DFT results

1. fcc Ni, under uniaxial strain of -0.8% in the [001] direction: PBEsol net moment 0.62 μB per atom [experimental value: unstrained Ni (fcc, Fm-3m): saturation moment per atom = 0.6 μB]
2. tetragonal SnMnZr₁₀As₄ (I422): PBE net moment 0.12 μB per atom
3. Sr3VO4 (Pm-3m): HSE06 net moment 0.00 μB per atom
4. FePd (R-3m), spins alternating (11-20) planes: r2SCAN net moment 0.00 μB per atom [experimental value: Fe0.5Pd0.5 (alloy, Fm-3m): saturation moment per atom = 1.604 μB]
5. tetragonal NaCr₃N (P-4m2): PBE net moment 0.00 μB per atom
6. hexagonal Ni₁₃Y₃B₂ (P6/mmm), (0001) in-plane biaxial strain of +1.5%: PBEsol net moment 0.06 μB per atom [experimental value: unstrained Ni13Y3B2 (phase not stated): saturation moment per atom = 0.0139 μB (5 K, in 5 T, weak ferromagnetism)]
7. triclinic MnK₄Si₂O₇ (P-1): r2SCAN net moment 0.36 μB per atom
8. hexagonal SnFeMo (P6₃/mmc), (0001) in-plane biaxial strain of -2%: PBEsol net moment 0.00 μB per atom
9. orthorhombic Fe₈GdAsP₄ (Pmmn): PBE+U net moment 0.24 μB per atom
10. tetragonal CoMnNa₂As₂ (P-4m2), (110) in-plane biaxial strain of +1.6%: PBE (remark: doubtful) net moment 0.26 μB per atom
11. hexagonal Mn₃K₂RbF₉ (P6₃/mmc): r2SCAN net moment 0.00 μB per atom
12. orthorhombic MnCoSi (Pnma), +1.5% shear strain between [010] and [100]: PBE net moment 1.16 μB per atom
13. W2VS4Se2, sheet: r2SCAN net moment 0.10 μB per atom
14. tetragonal PMnO₃ (P4mm): PBE (remark: not the ground state) net moment 0.00 μB per atom
15. CrPCl, 2D slab, uniaxially strained in-plane by +3%, normal to a shortest lattice vector: PBEsol net moment 0.67 μB per atom
16. cubic ZnMnBe₄ (F-43m): PW91 net moment 0.44 μB per atom
17. orthorhombic AlPtCo₂ (Pmmm): PBE net moment 0.64 μB per atom
18. orthorhombic NiPtCoFe (Pmmm): PBE net moment 1.38 μB per atom [experimental value: Fe0.25Co0.25Ni0.25Pt0.25 (alloy, Fm-3m): saturation moment per atom = 1.464 μB (magnetization isotherm at 50 K)]
19. orthorhombic Ni₂LaDyC₄ (Amm2), (001) in-plane biaxial strain of +1.2%: PBEsol net moment 0.59 μB per atom
20. AlBiFe2O6 (C2/m): PBE (remark: not the ground state) net moment 0.55 μB per atom
21. melilite-type CoCa₂Si₂O₇, collinear AFM, moments changing sign from one (100) plane to the next: PBE net moment 0.00 μB per atom
22. monoclinic IrMoSe₄ (P2/m): LDA net moment 0.20 μB per atom
23. Fe3V2CrO8 (R-3m): PBE+U net moment 1.29 μB per atom
24. cubic MnNaH₃ (Pm-3m), (111) in-plane biaxial strain of -1.5%: PBE (remark: not the ground state) net moment 0.00 μB per atom
25. tetragonal PdNi (P4/mmm), P4/mmm atomic arrangement with 22% mixed pairs: LDA net moment 0.42 μB per atom
26. orthorhombic FeSe (Cmme), (001) in-plane biaxial strain of -1.2%: rev-vdW-DF2 net moment 0.00 μB per atom
27. hexagonal HgAuNi₆ (P-6m2), (11-20) in-plane biaxial strain of +0.75%: PBEsol net moment 0.30 μB per atom
28. tetragonal FeHgBa₂S₄ (P4/mmm), (110) in-plane biaxial strain of -1%: HSEsol net moment 0.46 μB per atom
29. Mn7SbO12 (Cm): PBE+U net moment 1.40 μB per atom
30. trigonal Co₃NiSiPb (P3m1), uniaxial strain ∥ [0001]: -1.5%, transverse dimensions constant: PBE net moment 0.36 μB per atom
31. FeCo2Ni (P4/mmm), on the lattice of FePt2Ni: vdW-DF-C09 net moment 1.75 μB per atom
32. cubic In₃Gd (Pm-3m): PBEsol net moment 1.74 μB per atom